hexagonal germanium selenide, point defect Au_Ge (site 1 of 2), 1/16 substitution; r2SCAN+rVV10; substitution energy 0.62 eV
CuGaSnSe4 (copper gallium tin selenide) (I-4), point defect Hg_Ga, 1/5 substitution; HSE06; calculated largest E_g near the Fermi energy 1.439 eV; calculated energy gap between occupied and unoccupied states 0.000 eV; vs expt.: undoped CuGaSnSe4 (tetragonal): band gap = 1.42 eV
ZrSSe (P2/m), free-standing 2D crystal, thickness of 4 layers; r2SCAN+D3(BJ); calculated band-gap energy 0.80 eV; vs expt.: bulk ZrSSe (alloy, P-3m1): band gap = 1.32 eV (optical absorption)
Fe6BGe2 (P-62m), point defect Si_Ge, 1/6 substitution; HSE06; density of states within about 0.4 eV of the Fermi energy 0.312 states/eV per atom; spin polarization near the Fermi level -25.45 %; total spin moment per cell 44.87 μ_B; largest on-site spin moment 2.830 μ_B
Sc2HfO5 (scandium hafnium oxide) (Cmcm); PBEsol (remark: doubtful); electron effective mass m* 2.81 mₑ
Ir-Co-Ga compound IrCoGa2 (P4/mmm), (110)-oriented surface, thickness t = 8.3 Å; r2SCAN; surface energy per unit area 1.54 J/m2
Sc2MnC2 (scandium manganese carbide) (C2/m), (001)-oriented surface, thickness t = 10.8 Å; r2SCAN; calculated band-gap energy 0.00 eV
Ag-Cu compound Ag3Cu4 (Cm), (010)-oriented surface, thickness t = 4.1 Å; HSE06; calculated band-gap energy 0.00 eV
Si3C (Cmcm), neutral point defect V_Si (next to 2 C), 32-atom supercell; LDA; density of states within about 0.4 eV of the Fermi energy 0.220 states/eV per atom
Ta-Ru-Fe compound TaRu2Fe (Fm-3m); vdW-DF2; volume 15.7 Å3/atom
Mg-W-Rh compound MgWRh2 (P4/mmm), point defect Zr_W, 1/8 substitution; HSE06; substitution energy -1.69 eV
VCo2NiSi5 (vanadium cobalt nickel silicide) (P3m1), point defect As_Si (site 1 of 5), 1/20 substitution; r2SCAN+rVV10; substitution energy 0.82 eV
La3As2S (P-3m1), (11-20) surface, 12.8 Å film; PET-MAD-S 1.6 (machine-learned potential); surface energy per unit area 1.22 J/m2
AgCoCl3 (silver cobalt chloride) (Cmc21), free-standing 2D crystal, 1L; HSE06+D3 (remark: not the ground state); net magnetic moment μ 0.60 μB per atom
Al6AsN5 (P31m); HSE06; median energy of optical transitions 8.191 eV
Li2SnO3 (Cmc21), (100) surface, 15.1 Å film; r2SCAN+rVV10 (remark: doubtful: it includes the strain energy of another functional's geometry); surface energy per unit area 0.80 J/m2
Cd4SSe3 (Amm2), neutral Cd vacancy (next to 2 S and 2 Se), 32-atom cell, from the pure elements; PBEsol; formation enthalpy 3.50 eV
SrSnGeO5 (C2/c), point defect Bi_Ge, 1/4 substitution; sX-LDA (remark: doubtful); calculated largest E_g near the Fermi energy 1.179 eV
Ti2Co3Si (titanium cobalt silicide) (P63/mmc), (10-10)-oriented surface, thickness t = 4.1 Å; r2SCAN; surface energy per unit area 2.85 J/m2
CaZnP (calcium zinc phosphide) (C2/m), (001)-oriented surface, thickness t = 18.8 Å; PBEsol+D3(BJ); electron affinity χ 2.21 eV
La6GeBi2Te3 (C2/m), neutral Ge-on-Te antisite (site 2 of 2), 36-atom cell; LDA; density of states within about 0.4 eV of the Fermi energy 0.313 states/eV per atom
SrAu2SiSe4(100) (I222), thickness t = 16.4 Å; HISS; calculated smallest direct gap 2.159 eV
TaMo3S4Se4 (P1), point defect P_Se (site 3 of 4), 1/8 substitution; HSE06+D3(BJ); density of states within about 0.4 eV of the Fermi energy 0.245 states/eV per atom
GeSb2SeTe3 (Pm); TPSS (remark: doubtful: it includes the strain energy of another functional's geometry); formation energy per atom -0.14 eV atom⁻¹